When Ta2Co2SiGe (space group Pm) (on the lattice of Ta2Pt2SiGe) is calculated with AM05, the DOS near EF (about ±0.2 eV) is 0.806 states/eV per atom.

We ran DFT (r2SCAN) on RuZr₃ (space group Pm-3n) and found that its DOS near EF (about ±0.2 eV) is 1.341 states/eV per atom.

When Co₂CuTi₃ (space group P4/mmm) is calculated with DFT (r2SCAN), the DOS near EF (about ±0.2 eV) is 1.160 states/eV per atom.

We ran rev-vdW-DF2 on Hf2ZrSe4Te2 (space group P-3m1) (+1% biaxial strain in the (0001) plane) and found that its DOS near EF (about ±0.2 eV) is 0.196 states/eV per atom, its total energy per atom referenced to zero strain is 1.870 meV per atom and its average in-plane normal stress (+ tensile, − compressive) is 1.130 GPa.

When TiVMo2N4 (space group P3m1) (on the lattice of ZrVMo2N4) is calculated with optPBE-vdW, the DOS near EF (about ±0.2 eV) is 0.524 states/eV per atom.

When Fe2Co2Al3Si (space group P4/mmm) (+2% uniaxial strain along [001]) is calculated with DFT-PBEsol (remark: doubtful), the DOS near EF (about ±0.2 eV) is 0.821 states/eV per atom.

We ran AM05 on Cu₄Ti₃ (space group I4/mmm) and found that its DOS near EF (about ±0.2 eV) is 0.562 states/eV per atom, its near-EF spin polarization is -0.17 % and its highest spin moment of any atom is 0.224 μB. As measured, it has an ordered moment of 0.17 μB (single crystal, for Ti, 5 K, single-crystal neutron diffraction).

When AgCMnSc₂ (space group P4/mmm) is calculated with DFT (r2SCAN) (remark: not the ground state), the DOS near EF (about ±0.2 eV) is 0.415 states/eV per atom, the near-EF spin polarization is 16.24 % and the highest spin moment of any atom is 3.254 μB.

We ran DFT (r2SCAN) on Nb₂Sn (space group P6₃/mmc) and found that its DOS near EF (about ±0.2 eV) is 0.896 states/eV per atom.

We ran WC+SOC on Hg₂SbZr (space group I-4m2) (under biaxial strain of -1.6% in the (001) plane) and found that its DOS near EF (about ±0.2 eV) is 0.490 states/eV per atom and its average Fermi velocity is 4.451 10⁵ m/s.

When TaHf2S3Se3 (space group Cm) (on the lattice of TaPt2S3Se3) is calculated with r2SCAN+rVV10, the DOS near EF (about ±0.2 eV) is 0.289 states/eV per atom.

When In₆STe₂ (space group C2/m) is calculated with DFT-PBEsol, the DOS near EF (about ±0.2 eV) is 0.323 states/eV per atom.